Simulation summary

Task: estimate the PBE+U result for Co3TlO4 [I4/m].
Answer: V/N 13.4 Å³ per atom

Task: estimate the Tersoff (force field) result for GeSi₇ [R3m, rhombohedral] (-0.8% biaxial strain in the (0001) plane).
Answer: V/N 20.1 Å³ per atom

Q: What does DFT (PBEsol) give for wurtzite aluminum nitride [P6₃mc, hexagonal] (+2% uniaxial strain along [11-20])?
A: The V/N is 10.6 Å³ per atom.
Measurements on unstrained AlN (P63mc) find a volume of 10.43 Å³/atom (diffraction).

Q: What does rev-vdW-DF2 give for ZnSn₂HgO₄ [P4mm, tetragonal]?
A: The V/N is 17.1 Å³ per atom.

Q: What does PET-OMAD-S (machine-learned potential) give for CSiO₄ [R3̄m, rhombohedral] (at 8 GPa)?
A: The V/N is 13.1 Å³ per atom.

Task: estimate the MACE-MPA-0 (machine-learned potential) result for modified-fluorite ruthenium dioxide.
Answer: V/N 10.0 Å³ per atom
Experiment gives RuO2 (P42/mnm) a volume of 10.45 Å³/atom (diffraction).

Task: estimate the DFT-LDA result for ZrPtGe [F-43m].
Answer: V/N 18.9 Å³ per atom
As measured, ZrPtGe (Pnma) has a volume of 16.91 Å³/atom (295 K, diffraction).

Q: What does DFT (PBE) give for AlIn₂BN₄ [Cm, monoclinic]?
A: The V/N is 11.8 Å³ per atom.

Task: estimate the DFT (PBEsol) result for Ga₃Au [P6₃/mmc, hexagonal].
Answer: V/N 18.0 Å³ per atom

Q: What does PET-MAD-S 1.6 (machine-learned potential) give for zinc-blende aluminum phosphide [F4̄3m, cubic]?
A: The V/N is 20.5 Å³ per atom.

Q: What does DFT (r2SCAN) give for LuPtSn [P-62m] (+2% biaxial strain in the (0001) plane)?
A: The V/N is 21.0 Å³ per atom.

Q: What does vdW-DF-cx give for InCuAgPt [Pmmm, orthorhombic]?
A: The V/N is 16.0 Å³ per atom.